Computed values

Crystal  Symmetry  System  Theory  Remark  Result  experimental value
trigonal Mo₇NbN₈  P3m1  -  MACE-MPA-0 (machine-learned potential)  -  lowest optical-branch frequency at the BZ center (negative for an imaginary mode) 34.72 cm⁻¹  -
monoclinic Sn₂AuAg₅  Pm  fixed Ag₅CuSn₂ cell  PBE  -  DOS near EF (about ±0.2 eV) 0.257 states/eV per atom  -
hexagonal VN  P6₃/mmc  -  r²SCAN+rVV10  -  cell volume per atom 8.6 Å3/atom  VN (Fm-3m): volume = 8.77 Å³/atom (diffraction)
monoclinic Co₅LaCa₄  P2₁/m  -  PBE  -  cell volume per atom 22.6 Å3/atom  -
hexagonal ordered Sn₀.₅Ge₀.₅  P6₃/mmc  under an applied pressure of 6 GPa  revPBE  -  cell volume per atom 22.9 Å3/atom  -
Si11GeN16  P1  +2% uniaxial strain along [001]  HSE06@PBE  -  computed Eg 5.79 eV  -
theta-TaN  P6̄m2  -  revTPSS  -  E_form -1.21 eV per atom  TaN (phase not stated): formation enthalpy = -58.2 kcal/mol (298 K)
GaAl4PAs4  R3m  -  r2SCAN  without LO-TO splitting  top zone-centre optical mode 441 cm⁻¹  -